DFT results

We ran DFT-LDA on monoclinic zinc molybdate (uniaxially strained by +3% along [001]) and found that its volume per atom is 10.6 A^3/atom. Measurements on unstrained ZnMoO4 (P-1) find a volume of 14.27 Å³/atom (diffraction).

We ran GGA-PBEsol on Ba2BiNbO6 [C2/m] and found that its isotropic shear modulus μ (Hill approximation) is 43.70 GPa, its Young's modulus (Voigt–Reuss–Hill average) is 118.1 GPa, its Poisson's ratio (Hill) is 0.351, its longitudinal wave speed cL in a polycrystal is 5.142 km/s and its aggregate shear-wave velocity VS is 2.462 km/s.

We ran GGA-PBEsol on ordered Ca2NCl0.5I0.5 [R-3m] and found that its average electron effective mass is 0.55 mₑ.

We ran AM05 on InAl2NP2 [Imm2] and found that its formation energy is -0.50 eV per atom.

We ran GGA-PBEsol on NaZnCl3 [R-3] and found that its average electron effective mass is 0.38 mₑ.

When wurtzite BeO [P63mc] (+1% biaxial strain in the (10-10) plane) is calculated with HSE06 hybrid DFT, the theoretical Eg (direct) is 9.396 eV. When unstrained BeO (wurtzite, P63mc) is measured, the band gap is 10.5 eV (approximate value).

We ran HSE12s on AlGaMn [P42/mmc] and found that its magnetic moment per atom is 1.18 μB per atom.

When ordered Sr0.5Ca0.5AuSb [Cm] is calculated with PET-OMAD-S (machine-learned potential), the volume per atom is 26.4 A^3/atom.

When IrSrSi [P4/nmm] is calculated with TPSS, the formation energy is -0.73 eV per atom.

We ran GLLB-SC on ordered ZnS0.375Se0.125Te0.5 [P3m1] and found that its theoretical Eg (direct) is 0.866 eV.

We ran r2SCAN meta-GGA on Ti2N2O [I4/mmm] and found that its elastic constant C33 is 262.3 GPa, its elastic constant C44 is 29.14 GPa, its Poisson's ratio (Hill) is 0.382, its longitudinal wave speed cL in a polycrystal is 8.617 km/s, its aggregate shear-wave velocity VS is 3.767 km/s and its elastic Debye temperature θD is 523.5 K.

We ran MACE-MPA-0 (machine-learned potential) on CuRh2Pt [I4/mmm] and found that its minimum optical phonon frequency ω_min at the Γ point (imaginary modes negative) is 126.0 cm⁻¹.

When Mg3Nb2O8 [C2/m] (-1.5% uniaxial strain along [001]) is calculated with HSE06 hybrid DFT, the theoretical E_gap is 6.11 eV.

When Ni4Cr [I4/m] is calculated with mBEEF (remark: doubtful: it includes the strain energy of another functional's geometry), the formation energy is 0.11 eV per atom.

When Pb3MgSeSTe2 [Pm] is calculated with DFT-LDA, the volume per atom is 29.6 A^3/atom.

When Al2Ga3TlP6 [P3m1] is calculated with HSE06 hybrid DFT, the theoretical Eg (direct) is 1.386 eV.

We ran PET-OMat-S (machine-learned potential) on AlTa2B [P63/mmc] and found that its minimum optical phonon frequency ω_min at the Γ point (imaginary modes negative) is 62.46 cm⁻¹.

When AlPt2TiSr [I-4m2] is calculated with PET-MAD-S 1.6 (machine-learned potential), the volume per atom is 20.3 A^3/atom.

When AgBaSi [P63/mmc] (same cell size and shape as BaCuSi) is calculated with HSE12s+SOC, the N(E) within ~0.2 eV of EF is 0.505 states/eV per atom.

We ran GGA-PBEsol on Co2FeAl [Fm-3m] (-2% biaxial strain in the (001) plane) (remark: without LO-TO splitting) and found that its highest Γ-point phonon frequency is 373 cm⁻¹.

We ran r2SCAN meta-GGA on PbBa2SrTeSe3 [Pm] (remark: without LO-TO splitting) and found that its highest Γ-point phonon frequency is 145 cm⁻¹.

When GaCd2AgS4 [I-42m] is calculated with vdW-DF3-opt2, the average electron effective mass is 0.11 mₑ.

When Bi3InS6 [R3m] is calculated with PET-MAD-S 1.6+D3(BJ) (machine-learned potential) (remark: without LO-TO splitting), the highest Γ-point phonon frequency is 280 cm⁻¹.

When HgZn2Te3 [I212121] is calculated with r2SCAN meta-GGA, the volume per atom is 27.7 A^3/atom.

When SnV2 [I4/mmm] is calculated with r2SCAN meta-GGA, the minimum optical phonon frequency ω_min at the Γ point (imaginary modes negative) is 182.5 cm⁻¹.

When CoNi3S4 [P-43m] is calculated with r2SCAN meta-GGA (remark: without LO-TO splitting), the highest Γ-point phonon frequency is 362 cm⁻¹.

When Ca2PdO4 [Cmmm] is calculated with HSE06 hybrid DFT, the volume per atom is 14.3 A^3/atom.

We ran DD-r2SCANH on CaHOF [R3m] (+0.8% biaxial strain in the (0001) plane) and found that its theoretical Eg (direct) is 9.623 eV.

When ordered Ta0.25Nb0.75VAl [Pmm2] ((001) plane strained biaxially by +0.5%) is calculated with PET-MAD-S 1.6 (machine-learned potential) (remark: without LO-TO splitting), the highest Γ-point phonon frequency is 512 cm⁻¹.

We ran SevenNet-l3i5 (machine-learned potential) on CuAgTi [I4mm] and found that its isotropic shear modulus μ (Hill approximation) is 25.90 GPa, its Young's modulus (Voigt–Reuss–Hill average) is 72.61 GPa, its elastic constant C11 is 133.6 GPa, its elastic constant C12 is 127.7 GPa, its elastic constant C13 is 114.4 GPa and its elastic constant C33 is 130.3 GPa.

We ran GGA-PBEsol on HfAsSb [P4/nmm] (remark: without LO-TO splitting) and found that its highest Γ-point phonon frequency is 220 cm⁻¹.

When ZnRbP [P63/mmc] is calculated with PET-OMat-S (machine-learned potential), the minimum optical phonon frequency ω_min at the Γ point (imaginary modes negative) is 48.96 cm⁻¹, the Tr(κL)/3 at room temperature is 3.683 W/(m K), the 300 K lattice thermal conductivity (LTC) transverse to the c axis is 4.710 W/(m K), the c-axis lattice thermal conductivity at room temperature is 1.629 W/(m K) and the isotopically pure lattice thermal conductivity κ_pure at room temperature, averaged over x, y and z is 3.829 W/(m K).